Calculated properties

We ran PET-MAD-S 1.6 (machine-learned potential) on tetragonal Au5 Sr1 Zn1 (space group No. 119) (at 5 GPa) and found that its average volume per atom is 18.8 Å³ per atom.
When rhombohedral In2 Zr3 (space group No. 166) is calculated with DFT (PBEsol), the average volume per atom is 21.8 Å³ per atom.
We ran DFT (PBEsol) on cubic F3 Hg1 K1 (space group No. 221) and found that its average volume per atom is 18.5 Å³ per atom. Experiment gives F3 Hg1 K1 (Cmmm) a volume of 17.15 Å³/atom (diffraction).
When Pd4Ag5 (space group C2/m) (+0.75% biaxial strain in the (001) plane) is calculated with DFT (PBEsol), the average volume per atom is 15.7 Å³ per atom.
When orthorhombic Fe₃B (triiron boride) (space group No. 62) is calculated with DFT (PBEsol), the average volume per atom is 9.2 Å³ per atom.
When Zr2PdCu (space group P4/mmm) (-1% uniaxial strain along [110]) is calculated with BEEF-vdW, the average volume per atom is 18.3 Å³ per atom.
We ran DFT (r2SCAN) on hexagonal C1 Ga2 Mo2 (space group No. 194) (+0.8% uniaxial strain along [0001]) and found that its average volume per atom is 14.5 Å³ per atom.
When orthorhombic In1 N3 Sc1 Y1 (space group No. 44) (+1.5% uniaxial strain along [001]) is calculated with MS2, the average volume per atom is 13.0 Å³ per atom.
We ran PET-OMat-S (machine-learned potential) on orthorhombic ordered In₀.₂Ga₀.₈P₀.₄As₀.₆ (space group No. 44) and found that its average volume per atom is 23.6 Å³ per atom.
When orthorhombic Ga1 Re5 (space group No. 65) is calculated with optB88-vdW, the average volume per atom is 15.0 Å³ per atom.
When Re6IrCo (space group P4/mmm) is calculated with DFT (r2SCAN), the average volume per atom is 14.1 Å³ per atom.
We ran DFT (r2SCAN) on tetragonal Cu1 Mn1 O3 Se1 Sr2 (space group No. 129) and found that its average volume per atom is 15.4 Å³ per atom.
When trigonal Ba1 Pt1 S6 Te1 (space group No. 162) is calculated with MS0, the average volume per atom is 26.9 Å³ per atom.
We ran optPBE-vdW on PdSe2 (space group P21/c) (-1% biaxial strain in the (010) plane) and found that its average volume per atom is 23.0 Å³ per atom. Experimentally, unstrained PdSe2 (Pbca) has a volume of 21.20 Å³/atom (diffraction).
We ran PET-MAD-S 1.6 (machine-learned potential) on monoclinic Mo3 Ti4 (space group No. 8) (at 15 GPa) and found that its average volume per atom is 14.9 Å³ per atom.
When monoclinic Ag2 Co1 Y8 (space group No. 12) (-0.75% uniaxial strain along [001]) is calculated with DFT (PBEsol), the average volume per atom is 25.4 Å³ per atom.
When V4N (space group Pm-3m) (+1% biaxial strain in the (110) plane) is calculated with hybrid DFT (HSE06), the average volume per atom is 11.5 Å³ per atom.
When monoclinic Cl4 Mo1 O1 Tl1 (space group No. 5) is calculated with rev-vdW-DF2, the average volume per atom is 23.7 Å³ per atom.
We ran r2SCAN0 on MgAu2SiSe4 (space group I-42m) and found that its average volume per atom is 24.3 Å³ per atom.
When trigonal Cd3 Pb1 S1 Se3 (space group No. 156) is calculated with DFT (r2SCAN), the average volume per atom is 30.3 Å³ per atom.
When tetragonal ordered Hf₀.₅Zr₀.₅O₂ (space group No. 88) (+0.5% biaxial strain in the (001) plane) is calculated with DFT (PBEsol), the average volume per atom is 11.0 Å³ per atom.
We ran HSE06+D3 on tetragonal CS₂ (carbon disulfide) (space group No. 136) and found that its average volume per atom is 31.1 Å³ per atom.
We ran DFT (LDA) on Ti4Si2SnPb (space group P2/m) and found that its average volume per atom is 17.9 Å³ per atom.
When hexagonal Ga1 S1 Se1 Tl1 (space group No. 186) (+3.6% uniaxial strain along [11-20]) is calculated with r2SCAN+D3(BJ), the average volume per atom is 26.1 Å³ per atom.